HSE06 hybrid DFT run on NbW2Mo, (010) surface slab, slab thickness of about 9 Å, indexed in the ordered cell, Mo atoms nearest the surface replaced with V finished: WF = 4.7 eV
HSE06 hybrid DFT run on RhNiSi4 in R-3m, (11-20) surface, 7.8 Å film finished: WF = 5.1 eV
r2SCAN+SOC run on Nb5Sn in Cmmm, No. 65, (100)-oriented surface, d_slab = 4.6 Å finished: WF = 4.5 eV
HSE06 hybrid DFT run on W4Ir5Zn in P4/mmm, No. 123, (110)-oriented surface, d_slab = 7.8 Å finished: WF = 4.9 eV
BEEF-vdW run on AuBiAs in P213, No. 198, (001)-oriented surface, d_slab = 13.1 Å finished: WF = 4.5 eV
DFT (PBEsol) run on Co3CuAl4 in P4/mmm, No. 123, (110)-oriented surface, d_slab = 4.0 Å finished: WF = 4.8 eV
DFT (PBEsol) run on ordered LaP0.8As0.2 in Immm, No. 71, (001)-oriented surface, d_slab = 10.6 Å finished: WF = 3.3 eV
r2SCAN+D3(BJ)-ATM run on Ag3CuIn in Pnma, No. 62, (100)-oriented surface, d_slab = 13.9 Å finished: WF = 4.3 eV
r2SCAN meta-GGA run on ζ′-Au5Sn, (10-10)-oriented surface, d_slab = 7.4 Å finished: WF = 4.8 eV
SCAN+rVV10 run on HfAuAl in P63/mmc, No. 194, (11-20)-oriented surface, d_slab = 8.9 Å finished: WF = 4.7 eV
mTASK run on In2GaP2As in P-3m1, No. 164, (10-10)-oriented surface, d_slab = 9.9 Å finished: WF = 3.9 eV
BLYP run on Ag3Te2 in P-421m, No. 113, (001)-oriented surface, d_slab = 15.4 Å finished: WF = 4.7 eV
MGGAC run on Ba4AgGe in C2/c, No. 15, (001)-oriented surface, d_slab = 9.2 Å finished: WF = 2.3 eV
HSE06 hybrid DFT run on Sc2Ru3Al in Cmmm, No. 65, (100)-oriented surface, d_slab = 8.7 Å finished: WF = 4.2 eV
DFT (PBEsol) run on TiNb2Mo4Al in R-3m, No. 166, (10-10)-oriented surface, d_slab = 3.9 Å finished: WF = 4.0 eV
DFT-LDA run on InGaAl2N4 in C2/m, No. 12, (010)-oriented surface, d_slab = 7.5 Å finished: WF = 4.8 eV
HSE06 hybrid DFT run on TaRhP in Pnma, No. 62, (010)-oriented surface, d_slab = 5.6 Å finished: WF = 4.6 eV
DFT-LDA run on Y2ScIn2 in P4/mbm, No. 127, (100)-oriented surface, d_slab = 15.6 Å finished: WF = 3.6 eV
DFT (PBEsol) run on AuCuIn4 in P4/mmm, No. 123, (101)-oriented surface, d_slab = 11.1 Å finished: WF = 4.1 eV
rVV10 run on 1T-PdSe2 in P-3m1, sheet, 2 layers finished: WF = 5.2 eV [measured: PdSe2 (puckered pentagonal layered, Pbca): work function = 4.88 eV (film, 20 layers, Kelvin probe force microscopy)]
rMS-RPBEl run on CaRh2B2 in Fddd, No. 70, (010)-oriented surface, d_slab = 6.9 Å finished: WF = 3.9 eV
r2SCAN meta-GGA run on BaIrPtGa2 in P4/nmm, No. 129, (100)-oriented surface, d_slab = 10.9 Å finished: WF = 3.4 eV
r2SCAN meta-GGA run on RhCoZnSn in F-43m, (110) surface, 6.4 Å film (remark: doubtful) finished: WF = 4.5 eV
DFT (PBEsol) run on Pt3Zn2 in R-3m, No. 166, (10-11)-oriented surface, d_slab = 4.8 Å finished: WF = 4.9 eV